The (010) surface of Cd2Zn2Se3Te (Cm) (10.5 Å film) was studied in PBE+D3, where its electron affinity (EA) equals 4.0 eV. Lead incorporated on the sodium sublattice (Pb_Na) in NaScO2 (R-3m) ((0001)-oriented, in-plane biaxial strain of +4.5%, 1 of 7 sites doped) was studied in DFT-PBEsol, where its cell spin magnetic moment equals 0.998 μB and its highest spin moment of any atom equals 0.142 μB. The (101) face of MoN (I4/mmm) (d_slab = 5.5 Å) was studied in DFT-PBE, where its nearest-neighbor distance averaged over all atoms equals 1.920 Å, its slab thickness between the outermost nuclei equals 4.393 Å and its min. internuclear distance equals 1.824 Å. PbCdTe2 (R-3m) was studied in MACE-MPA-0 (machine-learned potential), where its bulk modulus B_0 equals 42 GPa. Within DFT-PBEsol, a neutral missing germanium atom (V_Ge) (site 1 of 2) in Ge5SiN8 (I-4) (28 atoms per supercell, pure elements as reference) is found to have an energy of formation of 8.3 eV. Within SevenNet-l3i5 (machine-learned potential), Sc2AlGa3N6 (C2/m) is found to have a bulk modulus B_0 of 197 GPa. Within DFT-PBEsol, the (100) face of Pt2GeSi (Pmn2_1) (d_slab = 9.1 Å) is found to have an E_vac − E_F of 4.9 eV. The (001) surface of B20 CoGe (P213) (7.0 Å film) was studied in DFT-r2SCAN, where its E_vac − E_F equals 4.5 eV. A neutral O vacancy in a sheet of SnO (36-atom cell, O-rich) was studied in DFT-PBEsol, where its energy of formation equals 4.1 eV. The (010) face of PdSeS (Pca2_1) (d_slab = 17.1 Å) was studied in HSE06+D3(BJ)-ATM, where its theoretical minimum vertical band gap equals 0.758 eV. As measured, bulk PdSeS (alloy, Pbca) has a band gap of 0.65 eV. Within DFT-PBEsol, a neutral missing oxygen atom (V_O) (site 1 of 3) in LiCr3O8 (Pnnm) (cell size N_atoms = 48) (remark: not the ground state) is found to have a cell spin magnetic moment of 13.99 μB and a highest spin moment of any atom of 2.074 μB. Within DFT-PBE, In substituting for Sn (next to 3 Au and 3 Cu) in Au3CuSn4 (P-3m1) (1 in 16) is found to have a DOS near E_F (about ±0.4 eV) of 0.337 states/eV per atom. A neutral missing fluorine atom (V_F) in YLuSe2F2 (R-3m) (cell size N_atoms = 24) was studied in DFT-PBE, where its theoretical width of the largest electronic gap close to E_F equals 1.791 eV and its theoretical energy gap between occupied and unoccupied states equals 0.000 eV. Within SevenNet-l3i5 (machine-learned potential), a neutral N vacancy (site 3 of 3) in Sc4InN5 (R-3m) (30-atom cell, from the pure elements) is found to have an energy of formation of 3.4 eV. A neutral missing cadmium atom (V_Cd) in a sheet of Cd2HgCl6 (cell size N_atoms = 27) was studied in DFT-PBEsol, where its ionisation energy equals 7.9 eV. Within DFT (LDA), a nanosheet of Ge2PbC3 (P3m1) (1-layer) is found to have a DOS near E_F (about ±0.2 eV) of 0.174 states/eV per atom. MoRuP (P-62m) was studied in DFT-PBE, where its average volume per atom equals 14 Å3/atom. The (100) face of MgZnO2 (Pmn2_1) (d_slab = 9.8 Å) was studied in DFT-PBE, where its ionisation energy equals 5.7 eV. Within MACE-MPA-0 (machine-learned potential), the (110) surface of LiH (Fm-3m) (5.7 Å film) is found to have a surface formation energy of 0.9 J/m². Within DFT (LDA), L12 AuCu3 (Pm-3m) is found to have a theoretical band gap of 0.0 eV. Experimentally, it has a band gap of 0 eV (a metal, no gap). Within DFT-PBEsol, the (010) face of NaLiS2 (C2/m) (d_slab = 4.6 Å) is found to have a surface formation energy of 0.4 J/m². Within DFT-PBEsol, tin incorporated on the phosphorus sublattice (Sn_P) in InP (1 of 16 replaced) is found to have a cell length a of 5.917 Å, an average distance from the dopant site to its 4 nearest neighbors of 2.719 Å and a change in average atomic volume of 2.002 %. Cl substituting for Se (site 1 of 4) in In3GaSe4 (P3m1) (1 in 16) was studied in PET-OMat-S+D3(BJ) (machine-learned potential), where its ΔE_sub equals -0.3 eV. Within DFT-r2SCAN, HfZrTi2O8 (P422) is found to have an E_f of -3.6 eV/atom. BaZnOSe (Pm) was studied in DFT-PBE, where its average electron effective mass equals 0.37 mₑ. The (010) face of Sn2Ge3Se2Te3 (Cm) (d_slab = 6.3 Å) was studied in DFT-PBEsol, where its ionisation energy equals 4.5 eV. Within DFT-PBEsol, LiAgIn2S4 (C2) is found to have an average volume per atom of 23 Å3/atom. A neutral tellurium-on-phosphorus antisite defect (Te_P) in a sheet of AsPTe3 (30 atoms per supercell, pure elements as reference) was studied in MACE-MPA-0 (machine-learned potential), where its energy of formation equals 0.1 eV. The (010) face of Nb2AsP (Imm2) (d_slab = 6.8 Å) was studied in DFT-PBE, where its DOS near E_F (about ±0.2 eV) equals 0.583 states/eV per atom. Within DFT-PBEsol, a slab model of the (110) surface of Cu (approximately 8 Å thick, with Au on the outermost Cu sites) is found to have a nearest-neighbor distance averaged over all atoms of 2.518 Å, a thickness d from the bottommost to the topmost atom of 6.708 Å and a distance from a substituent to the closest unsubstituted atom of the slab of 2.625 Å. Within DFT-PBEsol, a slab model of the (101) surface of PtS (approximately 9 Å thick, with Se on the outermost S sites) is found to have an ionisation energy of 5.2 eV. A neutral K vacancy in KFeSe2 (C2/c) (32-atom cell, from the pure elements) was studied in r2SCAN+rVV10 (remark: doubtful: it includes the strain energy of another functional's geometry), where its energy of formation equals 3.5 eV.